Calculated properties

| Compound | Symmetry | Method | Result |
|---|---|---|---|
| Li3SrAlS4 | P21/m | an estimate of Ce³⁺'s light (PBEsol ΔSCF and a learned potential's force constants) | estimated Ce³⁺ Stokes shift 0.22 eV; estimated bandwidth of each component of the Ce³⁺ emission doublet at room temperature 185 meV |
| MoS2: monolayer MoS2 with 1 Mo and 3 Si added, structure 6b93c5 | - | Our DFT code (PBEsol) | energy relative to the initial configuration -1.38 eV |
| BaSrFe2O6 | P4/mmm | r2SCAN+U | D_calc 6.02 g cm⁻³; formation energy with respect to competing phases 29 meV per atom; D(E_F) 0.13 per eV per atom |
| ThCoGa3 | I4mm | LDA | D_calc 9.66 g cm⁻³; D(E_F) 0.56 per eV per atom |
| RuSi51 | R3 | r²SCAN | theoretical VBM–CBM gap 1.09 eV |
| Si PKA in SiC (ε = −1%) | - | VASP (LDA) | threshold energy for atomic displacement 25.6 eV; minimum electron kinetic energy for displacement (E_min) 261 keV; Frenkel pair energy 14.1 eV; barrier height for the return path 1.23 eV |
| Tl2InGaF6 | Fm-3m | r2SCAN+rVV10 | DOS effective mass of electrons m_de 1.82 m₀; electron effective mass in the lightest direction 0.57 m₀; effective electron mass m_n* in the direction of largest mass 0.57 m₀; interband spacing to the next-higher band at the electron band edge 1.53 eV; density of states effective mass of holes m_dh 9.94 m₀; effective hole mass m_h* along the direction of smallest mass 3.82 m₀ |
| CaAu | Pnma | GGA-PBE | D_calc 7.65 g cm⁻³; formation energy with respect to competing phases -41 meV per atom; cohesive energy 3.29 eV/atom; D(E_F) 0.49 per eV per atom |